When Cu3Ge [P-6m2] (+0.75% biaxial strain in the (0001) plane) is calculated with PBEsol (remark: doubtful), the energy difference ΔE with respect to the unstrained lattice is 0.972 meV atom⁻¹. When Zn4S3Se [P3m1] (+1.5% biaxial strain in the (0001) plane) is calculated with PET-OMAD-S (machine-learned potential), the volume per atom is 20.4 Å³ per atom. We ran r2SCAN on an ultrathin sheet of TiCl2 and found that its work function is 4.10 eV. We ran WC on Ca3BiCl3 [Pm-3m] and found that its directional harmonic mean hole mass ⟨1/mh*⟩⁻¹ is 0.313 m_e. When LuFeAl [Amm2] is calculated with PBE, the volume per atom is 17.2 Å³ per atom. We ran LDA on CoNiP2 [P4/mmm] and found that its volume per atom is 10.8 Å³ per atom. When GeSi2 [C2/m] (-3% uniaxial strain along [100]) is calculated with r2SCAN, the CBM effective mass is 0.28 m_e. We ran PET-OMAD-S (machine-learned potential) on monoclinic HfO2 (+2% uniaxial strain along [010]) and found that its volume per atom is 11.3 Å³ per atom. In experiments on unstrained HfO2 (P21/c), the volume is 11.53 Å³/atom (diffraction). When wurtzite InN is calculated with PBE, the C44 is 46.53 GPa, the ν_VRH is 0.304, the calculated Vickers hardness (empirical relation) is 7.704 GPa, the polycrystalline longitudinal elastic wave velocity vl is 5.295 km s⁻¹, the aggregate shear-wave velocity VS is 2.808 km s⁻¹ and the elastic Debye temperature θD is 366.8 K. As measured, it has a Vickers hardness of 11.2 GPa and a Debye temperature of 660 K (calorimetric, fit over narrow temperature range, heat capacity Debye fit). As measured, InN (P63mc) has a C44 of 55 GPa (film, grazing-incidence inelastic x-ray scattering). When TiNb2TaC4 [P2/m] is calculated with PET-MAD-S 1.6 (machine-learned potential), the formation enthalpy is -0.82 eV atom⁻¹. We ran PET-OMat-S (machine-learned potential) on InAl3N4 [P3m1] (at 10 GPa) and found that its volume per atom is 11.3 Å³ per atom. When SnS [P63mc] is calculated with rev-vdW-DF2, the D(E) averaged from about 0.2 eV below to about 0.2 eV above EF is 0.078 states/eV per atom.